PBE gives LaBi₅Al₂O₁₂ (Cm) an effective mass of electrons of 0.60 m₀.
optB86b-vdW gives Hf₂N₂O (I4/mmm) (remark: doubtful) a directional harmonic mean hole mass ⟨1/mh*⟩⁻¹ of 0.599 m₀.
MACE-MPA-0 (machine-learned potential) gives TiNbAl₄ (Amm2) a wavenumber of the lowest-lying optical phonon at the Brillouin zone centre (negative if imaginary) of 171.0 cm^-1.
PET-OMAD-S (machine-learned potential) predicts that ordered CsCl₀.₅Br₀.₅ (P4mm) has a Voigt–Reuss–Hill shear modulus of 9.58 GPa, a VRH-averaged elastic modulus E of 24.10 GPa, an elastic modulus C11 of 33.27 GPa, an elastic modulus C12 of 8.16 GPa, an elastic modulus C13 of 8.25 GPa and an elastic modulus C33 of 33.69 GPa.
r2SCAN predicts that Y₂O₃ (P4̄2₁c) has a calculated Eg^dir of 3.918 eV. In the lab, Y2O3 (Ia-3) shows a band gap of 5.6 eV (approximate value).
r2SCAN predicts that K₂NaMnF₆ (I4/mmm) has a largest atomic spin magnetic moment of 3.730 μB.
PBE predicts that InGa2Al5N8 (P-42m) (-0.5% biaxial strain in the (001) plane) has an out-of-plane strain ε⊥ for the (001) orientation of 0.548 %.
r2SCAN gives MnPbCl₆ (R3) a largest atomic spin magnetic moment of 3.035 μB.
LDA gives a sheet of In5GaTe6 an E_vac − E_CBM of 3.99 eV.
PBE predicts that rhombohedral Ni₃S₂ ((0001) biaxial strain, ε = -3%) (remark: without LO-TO splitting) has a maximum zone-center phonon frequency (no LO-TO splitting) of 381 cm^-1. Experimentally, unstrained Ni3S2 (R32) has a highest zone-centre phonon of 351 cm⁻¹ (Raman).
r2SCAN gives TiNb₃C₂N₂ (P3m1) (+1% biaxial (0001) strain at constant perpendicular cell length) a nearest-neighbor distance averaged over all atoms of 2.223 Å, a shortest N–neighbor distance in the first coordination shell of 2.225 Å and a longest N–neighbour distance in the first coordination sphere of 2.308 Å.
non-SCC DFTB (tight binding) predicts that 27R-SiC has an atomic volume of 10.5 A^3/atom. As measured, SiC (R3m) has a volume of 10.34 Å³/atom (27-layer polytype, diffraction).
optB86b-vdW predicts that a two-dimensional (2D) nanosheet of CrOBr (in-plane εxx = εyy = -3%) has a directional harmonic mean hole mass ⟨1/mh*⟩⁻¹ of 0.585 m₀ and a largest atomic spin magnetic moment of 2.806 μB.
HSE06@PBE gives In₂GaAlO₆ (P6̄m2) (+1.6% axial strain along [0001] at fixed cross-section) a calculated Eg^dir of 3.306 eV.
LDA predicts that ordered Cd₀.₄Zn₀.₆Se (R3m) has a heat of formation of -0.60 eV/atom.
r2SCAN predicts that NaMgNdHg (F4̄3m) (uniaxial [001] strain of -1%) (remark: not the ground state) has a calculated energy gap of 0.00 eV.
r2SCAN+D3(BJ) predicts that Ge11Sn (P3m1) has a heat of formation of 0.03 eV/atom.
PBE+D3(BJ) gives TaWSe2Te2 (P3m1) (+1.5% biaxial strain in the (0001) plane, other dimensions held) an energy difference ΔE with respect to the unstrained lattice of 3.582 meV/atom and a ⟨σ∥⟩ (tension positive) of 2.056 GPa.
SevenNet-l3i5 (machine-learned potential) predicts that Pb₃Ge₅ (P3m1) (remark: doubtful: it relaxed to a cell whose proportions differ from the given one's by over 8%) has a Voigt–Reuss–Hill shear modulus of 8.02 GPa, a VRH-averaged elastic modulus E of 22.78 GPa, an elastic modulus C11 of 57.30 GPa, an elastic modulus C12 of 35.18 GPa, an elastic modulus C13 of 44.83 GPa and an elastic modulus C33 of 81.35 GPa.
HSE06@PBE predicts that ZnSiO₃ (R32) (uniaxial [112̄0] strain of +3%) has a calculated Eg^dir of 5.537 eV.
PBEsol predicts that InGeSbTe₄ (I4̄m2) (at 6 GPa) has a unit cell dimension a of 5.798 Å, a c lattice constant of 11.30 Å, a ρ_calc of 7.168 g cm⁻³, a nearest-neighbor distance averaged over all atoms of 2.845 Å, a shortest Sb–neighbor distance in the first coordination shell of 2.899 Å and a longest Sb–neighbour distance in the first coordination sphere of 3.009 Å. When InGeSbTe4 (trigonal) at ambient pressure is measured, the density is 6.4722 g/cm³ (X-ray density from lattice parameters).
PET-OMat-S (machine-learned potential) predicts that W6CdPbSe6 (P-6) has an elastic modulus C44 of 15.79 GPa.
PBEsol predicts that FeNiB2 (P21/m) (+0.75% uniaxial strain along [100]) has a unit cell dimension a of 3.951 Å, a cell parameter along the b axis of 3.013 Å, a c lattice constant of 5.174 Å, a ρ_calc of 7.346 g cm⁻³, a nearest-neighbor distance averaged over all atoms of 1.944 Å and a shortest Fe–neighbor distance in the first coordination shell of 2.070 Å.
rVV10 predicts that SnF₂Br₂ (Cmmm) ((010) biaxial strain, ε = -2.4%) has a wavenumber of the lowest-lying optical phonon at the Brillouin zone centre (negative if imaginary) of 34.29 cm^-1.
LAK predicts that Pb₄HgSe₅ (I4/mmm) (remark: doubtful: it includes the strain energy of another functional's geometry) has a heat of formation of -0.48 eV/atom.
GW (G₀W₀@PBE) gives cubic diamond (C) ((001) biaxial strain, ε = -2%) a calculated energy gap of 5.29 eV. Experiment gives C (diamond, Fd-3m) a band gap of 5.47 eV (undoped).
PBEsol+U gives La₂CoSnO₆ (Fm3̄m) (at 10 GPa) a density of states N(E) averaged over approximately EF ± 0.2 eV of 0.512 states/eV per atom, a spin polarization ratio near the Fermi energy of -99.93 % and a largest atomic spin magnetic moment of 2.714 μB.
HSE06 predicts that ScGaAs₂O₈ (P4̄) (at the lattice parameters of ScGaP₂O₈) has a calculated energy gap of 5.83 eV.
PBEsol predicts that PdNi₃ (Pmmm) has an atomic volume of 11.5 A^3/atom.
PBEsol predicts that wurtzite BN (uniaxial [0001] strain of -3%) has a directional harmonic mean hole mass ⟨1/mh*⟩⁻¹ of 0.746 m₀.
r2SCAN predicts that hcp Fe has an atomic volume of 9.9 A^3/atom. Experimentally, Fe (Im-3m) has a volume of 11.78 Å³/atom (diffraction).
optB88-vdW predicts that 2H-WSe₂ (+2% biaxial (0001) strain at constant perpendicular cell length) has a calculated energy gap of 0.91 eV. Experiment gives unstrained WSe2 (2H, P63/mmc) a band gap of 1.2 eV.